Compound; Space group; Case; Theory; Result; experimental value
Li5PO; P4/mmm; -; DFT-PBEsol; "density 1.768 g/cm³; mean distance to the nearest neighbour 2.260 Å; lattice constant a 3.706 Å; lattice constant c 5.587 Å; mean distance from the O site to its 8 nearest neighbours 2.165 Å"; -
cerium oxytelluride (Ce2O2Te); I4/mmm, No. 139; -; DFT-PBEsol; "density 7.288 g/cm³; mean distance to the nearest neighbour 2.546 Å; lattice constant a 3.983 Å; lattice constant c 12.63 Å; mean distance from the Ce site to its 4 nearest neighbours 2.324 Å"; a = 4.079, c = 12.892 Å (powder X-ray diffraction)
ordered MgS0.5Se0.25Te0.25; P4/mmm, No. 123; -; DFT-r2SCAN; "density 3.706 g/cm³; mean distance to the nearest neighbour 2.651 Å; lattice constant a 3.889 Å; lattice constant c 10.90 Å; mean distance from the Mg site to its 6 nearest neighbours 2.742 Å"; -
Pd3ZrSSe4; P3m1, No. 156; -; r2SCAN+rVV10; "density 7.186 g/cm³; mean distance to the nearest neighbour 2.523 Å; lattice constant a 3.754 Å; lattice constant c 14.36 Å; mean distance from the Zr site to its 3 nearest neighbours 2.567 Å"; -
ordered Ge0.75Sn0.25S0.5Se0.5; Pmm2, No. 25; -; DFT-r2SCAN; "density 4.976 g/cm³; mean distance to the nearest neighbour 2.584 Å; lattice constant a 3.846 Å; lattice constant b 5.664 Å; lattice constant c 8.559 Å; mean distance from the Ge site to its 6 nearest neighbours 2.865 Å"; -
TiCo4Ge3; I4/mmm; -; DFT-r2SCAN; "density 8.538 g/cm³; mean distance to the nearest neighbour 2.476 Å; lattice constant a 4.114 Å; lattice constant c 11.53 Å; mean distance from the Co site to its 8 nearest neighbours 2.512 Å"; -
K5H4Cl; R-3m, No. 166; -; DFT-r2SCAN; "density 1.594 g/cm³; mean distance to the nearest neighbour 2.884 Å; lattice constant a 4.103 Å; lattice constant c 50.36 Å; mean distance from the Cl site to its 6 nearest neighbours 3.074 Å"; -
Ag5Cu4Ge2Sb; P3m1, No. 156; -; DFT-PBEsol; "density 9.117 g/cm³; mean distance to the nearest neighbour 2.567 Å; lattice constant a 4.327 Å; lattice constant c 11.91 Å; mean distance from the Ag site to its first shell of neighbours 2.909 Å"; -
MgS; P63mc; started as P63mc; DFT-r2SCAN; "density 2.063 g/cm³; mean distance to the nearest neighbour 2.450 Å; lattice constant a 4.015 Å; lattice constant c 13.00 Å; shortest distance from Mg to another atom 2.448 Å"; MgS (cubic, Fm-3m): density = 2.68 g/cm³ (298 K)
ordered MnSi0.5Ge0.5; P21, No. 4; -; DFT-r2SCAN; "density 6.913 g/cm³; mean distance to the nearest neighbour 2.371 Å; lattice constant a 4.658 Å; lattice constant b 4.658 Å; lattice constant c 4.663 Å; β of the conventional cell 90.81 °"; -
ordered Mg0.25Hg0.75S0.5Se0.5; R3m, No. 160; -; DFT-r2SCAN; "density 8.105 g/cm³; mean distance to the nearest neighbour 2.751 Å; lattice constant a 3.931 Å; lattice constant c 38.95 Å; mean distance from the Hg site to its 6 nearest neighbours 2.821 Å"; -
Ti3MoIn2; Cmmm, No. 65; -; DFT-r2SCAN; "density 7.296 g/cm³; mean distance to the nearest neighbour 2.745 Å; lattice constant a 4.644 Å; lattice constant b 13.61 Å; lattice constant c 3.380 Å; mean distance from the In site to its 14 nearest neighbours 3.065 Å"; -
ordered Mg0.5Hg0.5S; P21/m, No. 11; -; r2SCAN+rVV10; "density 4.804 g/cm³; mean distance to the nearest neighbour 2.430 Å; lattice constant a 6.184 Å; lattice constant b 4.057 Å; lattice constant c 7.979 Å; β of the conventional cell 93.37 °"; -
ScTa3B4; Pmm2, No. 25; -; DFT-r2SCAN; "density 11.24 g/cm³; mean distance to the nearest neighbour 2.141 Å; lattice constant a 3.139 Å; lattice constant b 3.335 Å; lattice constant c 8.909 Å; mean distance from the Sc site to its 7 nearest neighbours 2.514 Å"; -
WGe; P4/nmm, No. 129; -; DFT-r2SCAN; "density 13.98 g/cm³; mean distance to the nearest neighbour 2.629 Å; lattice constant a 3.253 Å; lattice constant c 5.758 Å; mean distance from the Ge site to its 14 nearest neighbours 2.888 Å"; -
K2RuI6; Fm-3m, No. 225; -; DFT-r2SCAN; "density 4.432 g/cm³; mean distance to the nearest neighbour 2.984 Å; lattice constant a 11.21 Å; mean distance from the K site to its 12 nearest neighbours 3.966 Å"; -
Ni9AuSi2; P4/mmm, No. 123; -; DFT-r2SCAN; "density 9.782 g/cm³; mean distance to the nearest neighbour 2.430 Å; lattice constant a 3.542 Å; lattice constant c 10.57 Å; mean distance from the Si site to its 12 nearest neighbours 2.461 Å"; -
BaNiPb3; I4mm, No. 107; -; DFT-r2SCAN; "density 9.637 g/cm³; mean distance to the nearest neighbour 2.831 Å; lattice constant a 5.013 Å; lattice constant c 11.21 Å; mean distance from the Ni site to its 5 nearest neighbours 2.661 Å"; -
Na4ZnSb2; R-3m; -; DFT-HSE06; "density 2.911 g/cm³; mean distance to the nearest neighbour 2.893 Å; lattice constant a 5.404 Å; lattice constant c 27.12 Å; mean distance from the Sb site to its first shell of neighbours 2.491 Å"; -
TiAg; Pm-3m, No. 221; -; DFT-PBEsol; "density 7.657 g/cm³; mean distance to the nearest neighbour 2.799 Å; lattice constant a 3.232 Å; mean distance from the Ag site to its 8 nearest neighbours 2.799 Å"; -
Sb4N6Se; Pnnm, No. 58; under 2 GPa; DFT-r2SCAN; "density 6.406 g/cm³; mean distance to the nearest neighbour 2.098 Å; shortest distance from Se to its first shell of neighbours 2.851 Å; longest distance from Se to its first shell of neighbours 2.851 Å; change in volume -27.68 %"; -
BaPbZr2O6; Amm2, No. 38; -; DFT-r2SCAN; "density 7.001 g/cm³; mean distance to the nearest neighbour 2.184 Å; lattice constant a 4.180 Å; lattice constant b 8.399 Å; lattice constant c 8.416 Å; mean distance from the Zr site to its 5 nearest neighbours 2.093 Å"; -
WIr5Pd2; Fmmm, No. 69; -; DFT-PBEsol; "density 19.73 g/cm³; mean distance to the nearest neighbour 2.695 Å; lattice constant a 5.457 Å; lattice constant b 7.625 Å; lattice constant c 10.99 Å; mean distance from the Ir site to its 12 nearest neighbours 2.721 Å"; -
MgHg2ZnTe4; R3m; -; DFT-r2SCAN; "density 7.763 g/cm³; mean distance to the nearest neighbour 2.955 Å; lattice constant a 4.215 Å; lattice constant c 41.76 Å; mean distance from the Mg site to its 6 nearest neighbours 2.969 Å"; -